Task: estimate the PET-OMAD-S (machine-learned potential) result for Hf5As4 (space group I4/m).
Answer: volume per atom 22 A^3/atom

Q: What does SevenNet-0 (machine-learned potential) give for BaIrIn2 (space group Cmcm) (biaxially strained by -1% in the (001) plane)?
A: The volume per atom is 27 A^3/atom.
In experiments on unstrained BaIrIn2 (Cmcm), the volume is 25.71 Å³/atom (diffraction).

Task: estimate the r2SCAN+rVV10+SOC result for La2AgAuGa4 (space group Amm2).
Answer: volume per atom 21 A^3/atom

Task: estimate the AM05 result for zinc-blende cadmium selenide (space group F-43m) (biaxially strained by +0.8% in the (110) plane).
Answer: volume per atom 29 A^3/atom
Experimentally, unstrained CdSe (P63mc) has a volume of 28.05 Å³/atom (diffraction).

Task: estimate the PET-OMat-S+D3(BJ) (machine-learned potential) result for MoF6 (molybdenum hexafluoride) (space group Pnma) (+1.5% axial strain in the [001] direction).
Answer: volume per atom 15 A^3/atom
In the lab, unstrained MoF6 (Pnma) shows a volume of 14.21 Å³/atom (diffraction).

Task: estimate the SevenNet-l3i5 (machine-learned potential) result for CrIr2Ni9 (space group P4/mmm).
Answer: volume per atom 11 A^3/atom

Q: What does PBEsol give for Sc2Rh4Au2B (space group I4/mmm)?
A: The volume per atom is 15 A^3/atom.

Task: estimate the PBEsol result for Sc3Cu4Si4 (space group Immm).
Answer: volume per atom 15 A^3/atom